DFT results

With r²SCAN, we obtain for tetragonal ordered Mg0.75Cd0.25O [P4/nmm] a volume of 10.5 Å³/atom.

With vdW-DF3-opt1, we obtain for cubic In2Ni [Fm-3m] (+2% biaxial strain in the (001) plane) a volume of 19.7 Å³/atom.

With PET-MAD-S 1.6 (machine-learned potential), we obtain for monoclinic rubidium hydrogen sulfide [P2_1/m] (+0.75% biaxial strain in the (010) plane) a volume of 26.5 Å³/atom.

Calculations on tetragonal ScIn [P4/mmm] with r²SCAN yield a volume of 22.3 Å³/atom.

With r²SCAN, we obtain for triclinic Bi4AlIn4Sb [P1] a volume of 36.5 Å³/atom.

Calculations on monoclinic InAgCu3 [Cm] with r2SCAN+D3(BJ)-ATM yield a volume of 14.4 Å³/atom.

With r²SCAN, we obtain for trigonal sodium fluorotitanate [P-31m] a volume of 12.7 Å³/atom. When Na2TiF6 (P-3m1) is measured, the volume is 13.93 Å³/atom (diffraction).

With r²SCAN, we obtain for rhombohedral ordered In0.5Ga0.5N [R-3m] a volume of 11.0 Å³/atom.

With r2SCAN+D3(BJ)-ATM, we obtain for orthorhombic Pt3Ir3Nb2 [Fmmm] a volume of 15.1 Å³/atom.

Calculations on BaSrZrS4 [P21/m] with GGA-PBEsol yield a volume of 28.0 Å³/atom.

With r²SCAN, we obtain for orthorhombic ordered Ge0.75Si0.25 [Pmma] a volume of 22.0 Å³/atom.

Calculations on orthorhombic Sr2BaO3 [Immm] with GGA-PBEsol yield a volume of 18.2 Å³/atom.

With r²SCAN, we obtain for monoclinic ordered AlSb0.6As0.4 [Cm] (+0.75% biaxial strain in the (001) plane) a volume of 26.9 Å³/atom.

With DFT-LDA, we obtain for triclinic CsAsH [P-1] a volume of 25.5 Å³/atom.

Calculations on cubic PbSn7 [P-43m] with HSE yield a volume of 36.0 Å³/atom.

With BEEF-vdW, we obtain for trigonal zinc dibromide [P-3m1] a volume of 28.0 Å³/atom. Experimentally, ZnBr2 (I41/acd) has a volume of 29.42 Å³/atom (diffraction).

Calculations on tetragonal Sc2CuAsS2 [I-4m2] with r2SCAN+D3(BJ)+SOC yield a volume of 22.8 Å³/atom.

Calculations on Nb10FeCo [I4/mmm] with HSE yield a volume of 17.0 Å³/atom.

Calculations on MgCu [P4/mmm] with GGA-PBEsol yield a volume of 15.0 Å³/atom.

Calculations on hexagonal Pd5Sr [P6/mmm] with vdW-DF2 yield a volume of 20.9 Å³/atom. Experiment gives it a volume of 18.37 Å³/atom (diffraction).

With HSE06+D3(BJ), we obtain for monoclinic HgZnMgCl6 [Cm] a volume of 22.6 Å³/atom.

Calculations on monoclinic NiV [P2_1/m] (+1.6% uniaxial strain along [010]) with GGA-PBEsol yield a volume of 11.6 Å³/atom.

Calculations on tetragonal strontium dicarbide with GGA-PBEsol yield a volume of 18.5 Å³/atom. When SrC2 (I4/mmm) is measured, the volume is 19.09 Å³/atom (diffraction).

Calculations on trigonal Ge3S3Se2Te [P3m1] with DFT-LDA yield a volume of 21.0 Å³/atom.